CaCuP2O7 (P21/c); r²SCAN+U; cell parameter a 5.225 Å; b lattice parameter 8.044 Å; c-axis lattice parameter 13.274 Å; crystallographic angle β 111.66 °
empressite (AgTe); revPBE (remark: it relaxed far from the starting structure); cell parameter a 20.526 Å; b lattice parameter 9.004 Å; c-axis lattice parameter 4.945 Å; vs measured: a = 20.1, b = 8.882, c = 4.614 Å (diffraction, on the paper's own axes)
monoclinic Mg₇Si₄O₁₄(OH)₂ (C2); vdW-DF3-opt2; cell parameter a 10.232 Å; b lattice parameter 11.645 Å; c-axis lattice parameter 5.690 Å; crystallographic angle β 126.48 °
orthorhombic Mn₃B₄ (Immm); HSE06+D3; cell parameter a 2.923 Å; b lattice parameter 3.022 Å; c-axis lattice parameter 12.865 Å; vs measured: a = 2.96, b = 3.032, c = 12.86 Å (diffraction, on the paper's own axes)